First-principles data

hexagonal WReTe$_{4}$ (P$\bar{6}$m2), at 1.5 GPa by rev-vdW-DF2 => atomic volume 24.7 Å³/atom
monoclinic ordered Cd$_{0.25}$Hg$_{0.25}$Zn$_{0.5}$S (Cm), at 1.5 GPa by Stillinger-Weber (force field) => atomic volume 21.9 Å³/atom
rhombohedral B$_{2}$CS (R3m) by DFT (PBEsol) => atomic volume 8.9 Å³/atom
triclinic YGaAl$_{6}$O$_{12}$ (P1) by SevenNet-l3i5 (machine-learned potential) => atomic volume 10.7 Å³/atom
dhcp aluminium by DFT (PBE) => atomic volume 16.5 Å³/atom [experiment: Al (Fm-3m): volume = 16.41 Å³/atom (diffraction)]
WMo2ReS8 (tungsten molybdenum rhenium sulfide) (#187), +1.2% biaxial strain parallel to (0001) by GFN1-xTB (tight binding) (remark: doubtful: it relaxed to a cell whose proportions differ from the given one's by over 8%) => atomic volume 17.8 Å³/atom
hexagonal Ta$_{2}$Al$_{3}$C$_{4}$ (P6$_{3}$/mmc), at 5 GPa by PET-OMat-S (machine-learned potential) => atomic volume 11.0 Å³/atom
trigonal CsRbZrF$_{6}$ (P$\bar{3}$m1), +0.75% uniaxial strain along [1-100] by MACE-MPA-0 (machine-learned potential) => atomic volume 20.6 Å³/atom
Hf3Si3N8 (R3), +1% uniaxial strain along [1-100] by CHGNet 0.3.0 (machine-learned potential) => atomic volume 12.0 Å³/atom
Al4PSb3 (Pmm2) by PET-OMAD-S (machine-learned potential) => atomic volume 26.6 Å³/atom
trigonal Co$_{2}$NiSi$_{6}$ (P$\bar{3}$m1), -2.4% uniaxial strain along [0001] by DFT (PBE) => atomic volume 12.9 Å³/atom
α′-CoFe, -2% uniaxial strain along [110] by DFT (PBE) => atomic volume 11.4 Å³/atom [experiment: unstrained CoFe (Pm-3m): volume = 11.66 Å³/atom (diffraction)]